TiWO5 (space group No. 2); r²SCAN+rVV10; formation energy from the elements: -2.76 eV per atom
Zn4InP5 (space group P21/m); r²SCAN+rVV10; theoretical density: 4.49 g/cc; formation energy with respect to competing phases: 49 meV atom⁻¹; E_coh: 2.95 eV per atom; total density of states (TDOS) at E_F: 0.01 per eV per atom
MnFeAs (space group P-62m), double counting: fixed, bands: r2scan, kelvin: 600; r²SCAN+DMFT at 600 K with a fixed double counting, paramagnetic; DMFT-calculated electronic gap of the paramagnet: 0.0 eV; maximum persistent local moment μ_loc (one Cartesian component, paramagnetic DMFT): 3.40 μB; max. local √⟨m_z²⟩ (DMFT): 3.59 μB
Sc2Te3 (space group No. 166); r²SCAN+rVV10; volume: 30.0 Å³ per atom; vs measured: Sc2Te3 (Fddd): volume 29.41 Å³/atom (298 K, diffraction)
RuPoBr6 (space group No. 148); r²SCAN+rVV10; formation energy from the elements: -0.38 eV per atom
ZrNb2O5 (space group No. 186); DFT (r2SCAN); theoretical density: 6.89 g/cc; formation energy with respect to competing phases: 259 meV atom⁻¹; E_coh: 6.86 eV per atom
Gd3Nb4O3 (space group No. 8); DFT (r2SCAN); volume: 18.0 Å³ per atom
Sb2As (space group No. 164); DFT (r2SCAN); theoretical density: 6.22 g/cc; formation energy with respect to competing phases: 15 meV atom⁻¹; E_coh: 2.64 eV per atom; total density of states (TDOS) at E_F: 0.08 per eV per atom
Rh3V2O10 (space group No. 136); DFT (r2SCAN); volume: 10.1 Å³ per atom
Ga2O3 (space group No. 12); DFT (r2SCAN); theoretical density: 4.78 g/cc; formation energy with respect to competing phases: 205 meV atom⁻¹; E_coh: 4.72 eV per atom; vs measured: Ga2O3 (hexagonal): density 6440 kg/m³; Ga2O3 (β, monoclinic, C2/m): cohesive energy 4.9031 eV per atom (0 K)
FeIn2SiSe6 (space group No. 1); r²SCAN+rVV10; theoretical density: 5.01 g/cc; formation energy with respect to competing phases: 51 meV atom⁻¹; E_coh: 3.65 eV per atom
MgAl4V3B4O16 (space group P21/m); r²SCAN+U; formation energy from the elements: -2.88 eV per atom